Simulation summary

* HfTiCu in I4mm, (110) surface, 10.7 Å film: AM05 (remark: doubtful: it includes the strain energy of another functional's geometry) surface energy 2.31 J m⁻²
* orthorhombic Pd3Ag2Sn in Cmmm: optB86b-vdW density of states within about 0.2 eV of the Fermi energy 0.262 states/eV per atom
* orthorhombic V5Cu(0 1 0) surface in Cmmm, 18.0 Å thick film: r²SCAN average nearest-neighbor distance 2.477 angstrom, slab thickness between the outermost nuclei 16.02 angstrom, closest atom–atom distance 2.408 angstrom
* La3Co in Pnma, (100) surface, 10.4 Å film: SOGGA (remark: doubtful: it includes the strain energy of another functional's geometry) surface energy 1.07 J m⁻²
* hexagonal Sc2HfZn6(10-10) surface in P6/mmm, 6.4 Å thick film: optB88-vdW density of states within about 0.2 eV of the Fermi energy 1.123 states/eV per atom
* tetragonal HfZrGa2(1 1 0) surface in I41md, 6.8 Å thick film: HISS calculated Eg 0.00 eV
* orthorhombic Zr8Zn4InGa3 in Immm: GGA-PBEsol mean atomic volume 18.3 Å^3/atom
* triclinic Ge2ZnO2Cl2 in P-1: HSE calculated Eg 3.41 eV
* La2AgGa10 in C2/m, In substituting for Ga (site 1 of 4), 1 in 40: SevenNet-l3i5 (machine-learned potential) substitution energy 0.18 eV
* tetragonal Sr2CrTaO6 in I4/m: HSE (remark: not the ground state) calculated widest gap in the density of states around EF 3.746 eV, calculated energy separation between the highest filled and lowest empty states 3.746 eV, largest atomic spin magnetic moment 2.561 μ_B
* monoclinic TaPt2S3Se3 in Cm, 2D form, layer count 1: rVV10 (remark: doubtful) work function Φ 4.82 eV
* orthorhombic TaNb2WP4 in Pmm2: r²SCAN+SOC density of states within about 0.4 eV of the Fermi energy 0.314 states/eV per atom
* triclinic Li2Si3GeAs6 in P1: HSE average electron effective mass 0.23 m0
* Cu3Au-type Ni3In, point defect Ga_In, sublattice concentration 1/8: vdW-DF2 density of states within about 0.4 eV of the Fermi energy 1.106 states/eV per atom, spin polarization near the Fermi level -22.59 %, total magnetization of the cell 4.515 μ_B, largest atomic spin magnetic moment 0.215 μ_B
* ScPdNi4 in F-43m: r²SCAN density of states within about 0.4 eV of the Fermi energy 1.172 states/eV per atom
* L12 TiPt3 in Pm-3m, point defect Y_Pt, sublattice concentration 1/24: r²SCAN substitution energy 1.22 eV
* AuCoF6, 2D form: r²SCAN ionisation energy 8.72 eV
* monoclinic Y2Pt6Al(0 0 1) surface in C2/m, 12.0 Å thick film: PET-MAD-S 1.6 (machine-learned potential) surface energy 0.99 J m⁻²
* β-Li3TaO4 in C2/c, point defect Ni_Li (site 1 of 3), sublattice concentration 1/12: vdW-DF total magnetization of the cell 1 μ_B, largest atomic spin magnetic moment 0.902 μ_B
* post-perovskite CaSnO3: HSEsol calculated Eg 4.28 eV; vs expt.: CaSnO3 (Pnma): optical gap = 4.44 eV (at an unstated temperature)
* C14 Be2W in P63/mmc, Cr substituting for W, 1 in 12: GGA-PBEsol density of states within about 0.4 eV of the Fermi energy 0.258 states/eV per atom
* CrAl2 in Cmcm, Sn substituting for Al (next to 8 Al and 6 Cr), 1 in 32: GGA-PBEsol density of states within about 0.4 eV of the Fermi energy 0.509 states/eV per atom, spin polarization near the Fermi level 0.92 %, total magnetization of the cell 0.412 μ_B, largest atomic spin magnetic moment 1.839 μ_B
* orthorhombic Ba3LaSr4Zn2 in Amm2: SevenNet-l3i5 (machine-learned potential) E_f -0.07 eV/atom
* orthorhombic Rb2TeSe2(1 1 0) surface in Cmc21, 12.7 Å thick film: r²SCAN surface energy 0.20 J m⁻²